Experiment gives InP (F-43m) a bulk modulus of 71 GPa (from measured elastic constants). At the PBEsol level, zinc-blende InP [F-43m] shows a bulk modulus of 67 GPa.

At the LDA level, B2AlP2Sb [P3m1, No. 156] shows a bulk modulus of 112 GPa.